DFT results

Compound; Space group; Case; Theory; Remark; ΔHf [eV atom⁻¹]; measured
LiBPbO4; I-4, #82; -; SevenNet-l3i5+D3(BJ) (machine-learned potential); -; -1.71; -
LiTaO3; Cmcm; -; MACE-MPA-0+D3(BJ) (machine-learned potential); -; -2.70; LiTaO3 (rhombohedral, R3c): formation enthalpy = -1416 kJ/mol (powder, 298 K, oxide melt solution calorimetry with thermochemical cycle)
Ti4Nb2CN5; P-3m1, #164; -; MACE-MPA-0 (machine-learned potential); -; -1.39; -
InAl2Bi3; P3m1, #156; -; BLYP+D3; -; -0.15; -
VTaNbC3; C2/m, #12; C2/m site ordering, fraction of unlike pairs = 56%; r2SCAN; -; -0.64; -
ordered Cs0.5Li1.5S; P-3m1, #164; -; PET-OMAD-S (machine-learned potential); -; -1.01; -
YAlAs2; P4/mmm; -; LDA; -; -0.81; -
Sr4As2O; I4/mmm, #139; -; PBEsol; -; -1.65; -
CsTlNb2O7; P4/mmm, #123; -; MACE-MPA-0 (machine-learned potential); -; -2.13; -
B2NAs; Amm2, #38; -; LDA; doubtful: it includes the strain energy of another functional's geometry; -0.03; -
ordered Sn0.5Ge0.5S; Pmc2_1, #26; -; rVV10; -; -0.52; -
In2GaAs3; P3m1, #156; -; PBEsol+D3(BJ); doubtful: it includes the strain energy of another functional's geometry; -0.13; -
FeNiHgPb; P4mm, #99; -; PBEsol; -; 0.40; -
TaPtSi2; Pmn2_1, #31; -; r2SCAN; -; -0.34; -
La4YLuO9; Cm, #8; -; PBEsol; -; -3.52; -
ordered SnS0.5Se0.5; R-3m, #166; -; r2SCAN; -; -0.41; -
NbSiC2; P3m1, #156; -; PBEsol; -; 0.07; -
BaCaNI; Pmm2, #25; -; PET-OMAD-S (machine-learned potential); -; -1.04; -
Tm6Co6Sb17; I-43m; -; PBE; -; -0.24; -
Zr2HfN3; Immm, #71; -; PBEsol; -; -1.98; -
Al3Nb3N8; P-6, #174; -; r2SCAN; doubtful: it includes the strain energy of another functional's geometry; -1.19; -
In2Al4N5P; P3m1, #156; -; rev-vdW-DF2; -; -0.82; -
Sc2Ti2O7; Fd-3m, #227; -; MACE-MPA-0 (machine-learned potential); -; -3.34; -
LaCu2Si; R-3m, #166; -; PET-OMat-S (machine-learned potential); -; -0.39; -